[PBEsol] tetragonal Ga2B3N3P2 (I-4m2, #119), at 6 GPa: ΔV/V_0 = -3.056 %
[PBEsol] cubic TiPdNiGa intermetallic (F-43m, #216): volume per atom = 14 Å³ per atom
[PBEsol] cubic Sc3FeSn intermetallic (Pm-3m, #221): a-axis length = 4.730 Å, ρ_calc = 4.856 g/cc, average nearest-neighbor distance = 2.561 Å
[PBEsol] cubic rhodium bismuth selenide (RhBiSe) (P2_13, #198), at 3 GPa: volume per atom = 20 Å³ per atom
[LDA] triclinic C12H16Cl2CuN4O8 (P-1, #2): net magnetic moment μ = 0.0 Bohr magnetons per atom
[LDA] triclinic Ti8FeCo3In4 intermetallic (P1, #1), at 12 GPa: near-Fermi-level density of states (DOS, window half-width ≈ 0.4 eV) = 0.894 states/eV per atom
[PBEsol] alpha-UCdO4, +1.5% biaxial strain in the (0001) plane: volume per atom = 13 Å³ per atom; vs experiment: unstrained UCdO4 (Cmmm): volume 14.09 Å³/atom (diffraction)
[TM] Sc3HfAg4 (I4/mmm), I4/mmm order with 42% unlike pairs: near-Fermi-level density of states (DOS, window half-width ≈ 0.4 eV) = 1.072 states/eV per atom
[r2SCAN+SOC] orthorhombic Cu2InSn intermetallic (Pmc2_1, #26) (remark: doubtful: it includes the strain energy of another functional's geometry): energy per atom referenced to the Pmmn structure = 54.60 meV per atom
[Tersoff (force field)] rhombohedral ordered Si0.375Ge0.625 (R3m, #160), +3% biaxial strain in the (0001) plane: volume per atom = 23 Å³ per atom
[vdW-DF2] cubic Sc2RuNi intermetallic (Fm-3m, #225): near-Fermi-level density of states (DOS, window half-width ≈ 0.2 eV) = 0.462 states/eV per atom, mean Fermi velocity ⟨v_F⟩ = 4.211 10⁵ m/s
[WC] cubic Pt2MnGa intermetallic (Fm-3m, #225): net magnetic moment μ = 1.0 Bohr magnetons per atom
[r2SCAN-L] tetragonal MnPt6In intermetallic (P4/mmm, #123), +5.4% shear strain between [110] and [001]: near-Fermi-level density of states (DOS, window half-width ≈ 0.2 eV) = 0.780 states/eV per atom, spin polarisation in the vicinity of the Fermi level = 11.20 %, maximum local spin moment = 3.920 Bohr magnetons, strain energy per atom = 11.11 meV per atom, τ_shear = 4.098 GPa
[rVV10] monoclinic C12H6N2O2S (P2_1/c, #14): volume per atom = 11 Å³ per atom; vs experiment: volume 10.99 Å³/atom (120 K, diffraction)
[rVV10] Hf2WV2Se10 (P-3m1): lowest optical phonon frequency at Γ (imaginary shown as negative) = 14.82 cm^-1
[PBEsol] Sc6TeSe (Amm2), +1% biaxial strain in the (001) plane (remark: doubtful: the average over energy may be far from the value at the Fermi level itself, and can even change the other way): near-Fermi-level density of states (DOS, window half-width ≈ 0.2 eV) = 1.164 states/eV per atom